Calculations on Li3 Mg1 (Fm-3m) with LDA yield a calculated band gap of 0.00 eV.
With PBEsol, we obtain for the (110) face of InN (indium(III) nitride) (F-43m) (10.6 Å thick layer) a calculated band gap of 0.41 eV. In the lab, bulk InN (zincblende, F-43m) shows a band gap of 0.61 eV (direct).
With BLYP, we obtain for the (100) surface of Hf4AuZn (C2/m) (22.7 Å film) a calculated band gap of 0.00 eV.
Calculations on parascandolaite (potassium magnesium trifluoride) with vdW-DF-C09 yield a calculated band gap of 7.07 eV.
Calculations on the (110) face of Rb2NiF6 (rubidium hexafluoronickelate(IV)) (Fm-3m) (5.9 Å thick layer) with PBE yield a calculated band gap of 1.90 eV.
Calculations on a sheet of GeBiSbTe4 (R3m) (2 layers) with LAK yield a calculated band gap of 0.16 eV. In the lab, bulk GeBiSbTe4 (trigonal, R-3m) shows a band gap of 0.2 eV.
Calculations on an ordered In0.5Al0.5P0.25As0.75(010) slab (Cm) (6.1 Å thick layer) with HSE06@PBE yield a calculated band gap of 0.97 eV.
Calculations on α-lanthanum sesquisulfide with HSE06@PBE yield a calculated band gap of 1.72 eV. Experimentally, La2S3 (phase not stated) has a band gap of 2.8 eV.
With r2SCAN, we obtain for KTaO3 (KTO) (P4mm) a calculated band gap of 2.63 eV. Measurements on KTaO3 (Pm-3m) find a band gap of 3.6 eV (powder, diffuse reflectance absorption spectroscopy).
With r2SCAN+D3(BJ), we obtain for an α-cristobalite-like carbon dioxide(001) slab (12.7 Å thick layer) a calculated band gap of 6.31 eV.
Calculations on a sheet of BiSbSeTe2 (C2/m) (1 layer) with HSE06 yield a calculated band gap of 1.10 eV.
With PBE+D3, we obtain for a nanosheet of ordered GaSe0.5S0.5 (P3m1) (2 ML) a calculated band gap of 1.91 eV.
With HSE06@PBE, we obtain for ordered In0.5Ga0.5N (Cm) a calculated band gap of 1.50 eV. In the lab, In0.5Ga0.5N (alloy, wurtzite, P63mc) shows a band gap of 1.75 eV (film, 295 K, optical absorption).
With HSE06@PBE, we obtain for an O6 Te1 Y2(10-11) slab (R-3) (19.5 Å thick layer) a calculated band gap of 4.73 eV.
Calculations on a (100) film of PdNiGe2 (about 9 Å thick (on the ordered crystal's own axes)) with r2SCAN yield a calculated band gap of 0.00 eV.
Calculations on a trirutile cobalt tantalate(001) slab (4.5 Å thick layer) with PBEsol yield a calculated band gap of 0.44 eV. When bulk CoTa2O6 (trirutile, P42/mnm) is measured, the band gap is 3.22 eV (powder, UV-Vis diffuse reflectance).
Calculations on an alpha-tin(II) sulfide(010) slab (Pnma) (6.0 Å thick layer) with HSE06@PBE yield a calculated band gap of 1.32 eV. When bulk SnS (Pnma) is measured, the band gap is 1.06 eV (single crystal, 300 K, indirect, XPS and IPES).
Calculations on a nanosheet of Bi1 Br5 I1 Sb1 with PBEsol yield a calculated band gap of 2.45 eV.
Calculations on an ordered Ga0.8Al0.2Sb(11-20) slab (R3m) (4.3 Å thick layer) with PBE yield a calculated band gap of 1.15 eV. When Ga0.8Al0.2Sb (alloy, F-43m) is measured, the band gap is 0.94 eV (300 K, cast ingot, p-type 8.6e17 to 2.8e18 cm-3, optical).
Calculations on a B1 yttrium mononitride(110) slab (10.3 Å thick layer) with SCAN yield a calculated band gap of 0.92 eV. When bulk YN (Fm-3m) is measured, the band gap is 1.5 eV.
Calculations on the (100) surface of IrPdSi2 (Pmn21) (3.5 Å film) with LDA yield a calculated band gap of 0.00 eV.
With HSE06@PBE, we obtain for quartz (silicon dioxide) (P3221) a calculated band gap of 7.44 eV. In the lab, it shows a band gap of 9.0 eV (quartz, approximate).
With PBE0, we obtain for ordered Sc0.5In0.5N (P2/m) a calculated band gap of 3.49 eV.
Calculations on a (010) slab of Al1 As3 Ga1 In1 (~10 Å slab cut parallel to {100} of the tetragonal parent structure, with P occupying the outermost As sites) with PBE+D3 yield a calculated band gap of 0.83 eV.
Calculations on a Hf1 Mo1(010) slab (Cmmm) (14.7 Å thick layer) with PBEsol yield a calculated band gap of 0.00 eV.
With PBEsol, we obtain for the (001) surface of OsSe2 (Pa-3) (5.9 Å film) a calculated band gap of 0.22 eV.
With PBEsol, we obtain for the (10-10) surface of TiSe (P63/mmc) (5.8 Å film) a calculated band gap of 0.00 eV.
With revPBE, we obtain for a (111) slab of Lu1 Mg3 (thickness ≈ 10 Å, Y substituted for the outermost Lu) a calculated band gap of 0.00 eV.
With HSEsol, we obtain for an ordered In0.5Ga0.5P0.5As0.5(11-20) slab (P3m1) (4.1 Å thick layer) a calculated band gap of 2.53 eV.
Calculations on vacancy-ordered double perovskite cesium hexachlorotellurate with GW (G0W0 from PBE) yield a calculated band gap of 4.22 eV. Measurements on it find an optical gap of 3.15 eV (powder, 300 K, UV-vis absorption).
Calculations on Au2 P2 Si1 (Cmcm) with PBE yield a calculated band gap of 0.00 eV.
Calculations on a nanosheet of ordered In0.5Ga0.5S0.5Se0.5 (P3m1) (3 ML) with HSE06@PBE yield a calculated band gap of 1.62 eV.